Simulation summary

monteponite (cadmium oxide) was studied in r²SCAN+rVV10, where its shear modulus equals 55 GPa and its Young's modulus equals 148 GPa.

Within r²SCAN, Mn2Fe3B2 (I4_1/amd) is found to have a shear modulus of 114 GPa and a Young's modulus of 285 GPa.

calcium stannate (Pnma) was studied in r²SCAN, where its shear modulus equals 89 GPa and its Young's modulus equals 227 GPa. Experiment gives it a shear modulus of 89.3 GPa (powder, ultrasonic interferometry).

Within r²SCAN+rVV10, rock-salt scandium arsenide is found to have a shear modulus of 63 GPa and a Young's modulus of 154 GPa.

KZr2N3 (P-3m1) was studied in r²SCAN, where its shear modulus equals 83 GPa and its Young's modulus equals 207 GPa.

4H-zinc sulfide (P6_3mc) was studied in r²SCAN, where its shear modulus equals 36 GPa and its Young's modulus equals 93 GPa. Experimentally, ZnS (F-43m) has a Young's modulus of 74 GPa (polycrystal, CVD, treated at high temperature and pressure). Experimentally, ZnS (cubic, F-43m) has a shear modulus of 31.5 GPa.

Zr12O13 (Amm2) was studied in r²SCAN, where its shear modulus equals 127 GPa and its Young's modulus equals 317 GPa.

Nb2GaN (P6_3/mmc) was studied in r²SCAN, where its shear modulus equals 112 GPa and its Young's modulus equals 285 GPa.

TiW (Pm-3m) was studied in r²SCAN, where its shear modulus equals 41 GPa and its Young's modulus equals 115 GPa.

Within r²SCAN, Ta5WC3 (P3m1) is found to have a shear modulus of 152 GPa and a Young's modulus of 386 GPa.

chalcopyrite CuBS2 was studied in r²SCAN, where its shear modulus equals 69 GPa and its Young's modulus equals 175 GPa.

Within r²SCAN, rhombohedral barium titanate is found to have a shear modulus of 52 GPa and a Young's modulus of 137 GPa. Measurements on BaTiO3 (P4mm) find a shear modulus of 37 GPa (298 K) and a Young's modulus of 110 GPa (ceramic, poled).

D019 Ni3In was studied in r²SCAN, where its shear modulus equals 65 GPa and its Young's modulus equals 173 GPa.

Within r²SCAN, Ge2Si2O7 (C2/c) is found to have a shear modulus of 25 GPa and a Young's modulus of 56 GPa.

Within r²SCAN, WO3 (P31m) is found to have a shear modulus of 57 GPa and a Young's modulus of 149 GPa.

Within r²SCAN, Tl2Ge2O7 (P2_1/c) is found to have a shear modulus of 35 GPa and a Young's modulus of 94 GPa.

Within r²SCAN+rVV10, Zr6CuSn2 (P-62m) is found to have a shear modulus of 58 GPa and a Young's modulus of 149 GPa.

Within r²SCAN, In3Hf4O12 (R3) is found to have a shear modulus of 71 GPa and a Young's modulus of 190 GPa.

W3ReC4 (P-6m2) was studied in r²SCAN, where its shear modulus equals 305 GPa and its Young's modulus equals 735 GPa.

Zr9O10 (Amm2) was studied in r²SCAN, where its shear modulus equals 127 GPa and its Young's modulus equals 318 GPa.

Hf9CdSn2 (P4/mmm) was studied in PBEsol, where its shear modulus equals 56 GPa and its Young's modulus equals 146 GPa.

Lu2Zr4Ga3N3 (Cmcm) was studied in r²SCAN, where its shear modulus equals 84 GPa and its Young's modulus equals 209 GPa.

Ga2Ti2O7 (C2/m) was studied in r²SCAN, where its shear modulus equals 66 GPa and its Young's modulus equals 174 GPa.

Within r²SCAN+rVV10, NaB7C2 (P4/mmm) is found to have a shear modulus of 95 GPa and a Young's modulus of 238 GPa.

RbC8 (Fddd) was studied in r²SCAN, where its shear modulus equals 73 GPa and its Young's modulus equals 178 GPa.

WMoC2 (P-6m2) was studied in r²SCAN, where its shear modulus equals 275 GPa and its Young's modulus equals 665 GPa.

Hf3Si (P42/n) was studied in r²SCAN, where its shear modulus equals 74 GPa and its Young's modulus equals 187 GPa.

Within r²SCAN, L12 Ni3Ge (Pm-3m) is found to have a shear modulus of 99 GPa and a Young's modulus of 257 GPa.

Within r²SCAN, Ba7SrPb4Ti4O24 (R-3m) is found to have a shear modulus of 90 GPa and a Young's modulus of 225 GPa.

Within PBEsol, Sc2InSbTe2 (P-4m2) is found to have a shear modulus of 33 GPa and a Young's modulus of 85 GPa.

Within r²SCAN, Al2VO4 (P4_122) is found to have a shear modulus of 109 GPa and a Young's modulus of 280 GPa.

Within r²SCAN, Ti2SiC (R-3m) is found to have a shear modulus of 89 GPa and a Young's modulus of 227 GPa.